First-principles data

crystal & space group & system & theory & remark & result & measured \\
\hline
NaSrSb & No. 216 & - & DFT-HSE06 & - & calculated energy gap 2.2 eV & - \\
Sr₄PS₂Cl & No. 139 & - & DFT-r2SCAN & - & average volume per atom 28 Å³ per atom & - \\
FeVO3 & R-3 & - & DFT-HSE06 & - & E_form -2.3 eV per atom & - \\
ErGa₂ & No. 191 & - & DFT-PBE & - & K_0 75 GPa & - \\
YBeSi & No. 119 & - & DFT-r2SCAN & - & ρ_calc 3.98 g/cm^3; signed distance to the hull of all other phases (positive above) 95 meV per atom; energy of cohesion 4.81 eV per atom; N(E_F) 0.40 per eV per atom & - \\
Ti3O2F5 & Immm & double counting: fixed, kelvin: 600 & PBEsol+DMFT at 600 K with a fixed double counting & - & DMFT magnetic-ion character of the band-edge states (lesser of the two edge values, 0 if there is no gap or a broad band defines it) 0.0 % & - \\
Cu₅Mn₄F₁₈ & No. 14 & - & DFT-r2SCAN & the magnetic order is undecided & maximum atomic magnetic moment μ_max 4.08 μ_B; spontaneous magnetization 0.54 T; E(lowest non-FM order) − E(FM) -62 meV per magnetic atom & - \\
Ba₅Ca₂Th₂O₁₁ & No. 139 & - & DFT-r2SCAN & - & average volume per atom 18 Å³ per atom & - \\
V₃Pt & No. 123 & ISPIN = 1 & DFT-r2SCAN & - & average volume per atom 14 Å³ per atom & V3Pt (Pm-3n): volume 13.89 Å³/atom (diffraction) \\
Sc₄Ru₇SiAs₅ & No. 107 & - & DFT-r2SCAN & - & ρ_calc 8.11 g/cm^3; signed distance to the hull of all other phases (positive above) 27 meV per atom; energy of cohesion 5.53 eV per atom; N(E_F) 0.32 per eV per atom & - \\
MgFeO3 & R3 & - & r2SCAN+U & - & calculated energy gap 0.3 eV & - \\
Lu₅IrPb₂ & No. 140 & - & DFT-r2SCAN & the magnetic order is undecided & maximum atomic magnetic moment μ_max 0.18 μ_B; spontaneous magnetization 0.00 T; magnitude of the spin polarisation P at the Fermi energy 0.0 %; E(lowest non-FM order) − E(FM) -3 meV per magnetic atom & - \\